DFT results

Task: estimate the PBE result for wurtzite ZnSe ((0001) plane strained biaxially by +1.5%).
Answer: volume 24.8 Å³ per atom
Experimentally, unstrained ZnSe (P63mc) has a volume of 22.39 Å³/atom (diffraction).